- ZnHgMg2Te4 [No. 25]: PET-OMAD-S (machine-learned potential) lowest optical-branch frequency at the BZ center (negative for an imaginary mode) 19.17 1/cm
- BiLaO2Se [No. 11], -3% uniaxial strain along [001]: LDA calculated direct band gap 2.326 eV
- BaRbSb [No. 129]: PET-OMat-S+D3(BJ) (machine-learned potential) cell volume per atom 50 Å^3/atom
- SnTi2PbO6 [No. 38]: HSE06 calculated direct band gap 2.476 eV
- AgBaI5Br [No. 1]: PBEsol bulk elastic modulus 9 GPa
- Pt3Ir6ZrHf2 [No. 12]: PBEsol lowest optical-branch frequency at the BZ center (negative for an imaginary mode) 91.16 1/cm
- Ca2MgNi2 [Immm]: PET-OMat-S (machine-learned potential) cell volume per atom 21 Å^3/atom
- Cd3Be3Se2Te4 [No. 156]: r²SCAN me* 0.18 mₑ
- Ag3PS4 [Pmn21], -1% biaxial strain in the (100) plane: r2SCAN+D4 strain energy per atom 1.057 meV/atom, average of the two in-plane principal stresses (tension taken as positive) -0.812 GPa
- PtPdRu2O8 [No. 71]: HSE06 cell volume per atom 10 Å^3/atom
- LiGeF3 [No. 160]: r²SCAN formation energy from the elements -2.6 eV per atom
- Mo2Al [P-3m1]: MACE-MPA-0 (machine-learned potential) cell volume per atom 15 Å^3/atom
- Y2CoPtB [P4/mmm], +1.5% biaxial strain in the (110) plane: HSE06 (remark: without LO-TO splitting) highest-frequency Γ mode without LO–TO splitting 647 1/cm
- Sc3Gd3TeO12 [No. 146]: r²SCAN me* 1.06 mₑ
- antiperovskite AlSc3C: PBEsol bulk elastic modulus 106 GPa
- Zn2MgO3 [No. 139], at 6 GPa: HSE06 calculated VBM–CBM gap 3.6 eV [measured: Zn2MgO3 (alloy, P63mc): band gap 3.99 eV (film, optical transmission)]
- AlCo2Ta [No. 123]: r²SCAN cell volume per atom 13 Å^3/atom
- ordered Cs0.75Rb1.25Te [No. 6]: PBEsol (remark: without LO-TO splitting) highest-frequency Γ mode without LO–TO splitting 96 1/cm
- KS [No. 187]: PBEsol (remark: without LO-TO splitting) highest-frequency Γ mode without LO–TO splitting 441 1/cm
- AsNO [No. 9]: PET-MAD-S 1.6 (machine-learned potential) cell volume per atom 15 Å^3/atom
- UAg2O4 [No. 139]: MACE-MPA-0 (machine-learned potential) lowest optical-branch frequency at the BZ center (negative for an imaginary mode) -52.30 1/cm
- HgTl2SiSe4 [No. 121]: DD-RSH-CAM calculated VBM–CBM gap 1.6 eV
- WTiNaKN4 [No. 82]: PBEsol bulk elastic modulus 59 GPa
- ordered SnS0.8Te0.2 [No. 166]: r²SCAN lowest optical-branch frequency at the BZ center (negative for an imaginary mode) -82.30 1/cm